Computed values

1. B2 nickel monoaluminide (#221), Rh substitutional on Ni (Rh_Ni), 1 in 16: r2SCAN meta-GGA electronic DOS in a window of about ±0.4 eV centered on the Fermi energy 0.424 states/eV per atom
2. PdIn2 (Fm-3m): TM electronic DOS in a window of about ±0.2 eV centered on the Fermi energy 0.379 states/eV per atom, Fermi velocity averaged over the Fermi surface 11.69 10⁵ m/s
3. tetragonal La8PtPd5 (#82), neutral vacancy on the La sublattice (V_La) (next to 2 Pd and 1 Pt), 28-atom cell, from the pure elements: MACE-MPA-0 (machine-learned potential) E_f 1.6 eV
4. tetragonal BaCaCuBiO5 (#99), N substitutional on O (N_O) (4-fold site), 1 in 20: r2SCAN meta-GGA (remark: doubtful) M_tot per cell 0.655 μB, highest spin moment of any atom 0.121 μB
5. Co4AlB (I422): r2SCAN meta-GGA atomic volume 10 Å^3/atom
6. tetragonal ordered ScP0.5As0.5 (#123): r2SCAN meta-GGA electronic DOS in a window of about ±0.4 eV centered on the Fermi energy 0.107 states/eV per atom
7. tetragonal ordered W0.5Mo0.5GeSi (#123), (110) surface, 9.2 Å film: r2SCAN meta-GGA electronic DOS in a window of about ±0.2 eV centered on the Fermi energy 0.508 states/eV per atom
8. A15 Mo3Ge: OFR2 electronic DOS in a window of about ±0.4 eV centered on the Fermi energy 0.506 states/eV per atom
9. tetragonal TiAgAuGa (#129): MACE-MPA-0 (machine-learned potential) compression modulus 93 GPa
10. tetragonal MgNb2Ir2 (#127), (100) surface, 11.5 Å film: GGA-PBEsol surface formation energy 2.7 J/m²
11. tetragonal Ir8Rh (#139), (100) surface, 12.2 Å film: HSE06 hybrid DFT vacuum work function 4.7 eV
12. cubic Cs2InCrI6 (#225), (110) surface, 8.3 Å film: HSE06 hybrid DFT (remark: not the ground state) magnetic moment per atom 0.3 μ_B/atom
13. ordered NiSe0.5S1.5, neutral vacancy on the Se sublattice (V_Se) in a sheet, 36-atom cell, from the pure elements: GGA-PBEsol E_f 0.7 eV
14. Sr2Ni3 (P-3m1), (10-10) surface, 10.5 Å film: r2SCAN meta-GGA mean distance to the closest neighbouring atom 2.503 Å, geometric slab thickness excluding atomic radii 9.221 Å, shortest interatomic distance 2.333 Å
15. orthorhombic TiS3 (titanium trisulphide) (#63), freestanding sheet, 2 layers: r2SCAN+D3(BJ) cleaving energy 0.4 J/m²
16. cubic trihafnium tetranitride, Mn substitutional on Hf (Mn_Hf), 1 in 12: HSE06 hybrid DFT (remark: doubtful: the moment doesn't fit the electron count, so bands are partly filled on this k-mesh) calculated maximum bandgap in the neighbourhood of the Fermi energy 0.684 eV, calculated energy gap between occupied and unoccupied states 0.000 eV, M_tot per cell 3.75 μB, highest spin moment of any atom 3.627 μB [expt.: undoped Hf3N4 (cubic (c-Hf3N4), I-43d): band gap 1.8 eV]
17. Ba3Y4O9 (R3): PBE0 calculated maximum bandgap in the neighbourhood of the Fermi energy 5.578 eV, calculated energy gap between occupied and unoccupied states 5.578 eV [expt.: band gap 5.59 eV (powder, diffuse reflectance)]
18. RbKAuAs (Ama2), Cd substituting for Au, 1 in 8: Hartree-Fock (remark: doubtful: the k-mesh, or the interpolation on it, may be too coarse) M_tot per cell 1 μB, highest spin moment of any atom 0.085 μB
19. rhombohedral Sr4HgPb2 (#166), Sc substitutional on Sr (Sc_Sr) (7-fold site), 1 in 16: HSE06 hybrid DFT highest spin moment of any atom 0.126 μB
20. Ca2Nb2O7 (C2/m), (110) surface, 10.9 Å film: HSE06 hybrid DFT electron affinity (EA) 2.0 eV
21. orthorhombic ordered TiAuAl0.5In0.5 (#38): GGA-PBEsol θD from the mean sound velocity 298.8 K
22. MnP-type WP (Pnma): r2SCAN meta-GGA atomic volume 15 Å^3/atom [expt.: volume 14.39 Å³/atom (diffraction)]
23. Cu2Al5 (I4/mmm), (101) surface, 8.3 Å film: GAM (remark: doubtful) electronic DOS in a window of about ±0.2 eV centered on the Fermi energy 0.359 states/eV per atom
24. cubic Ba4SrSn3O12 (#229), neutral interstitial H (H_i), 40-atom cell, from the pure elements: vdW-DF-C09 (remark: doubtful: it includes the strain energy of another functional's geometry) E_f -1.6 eV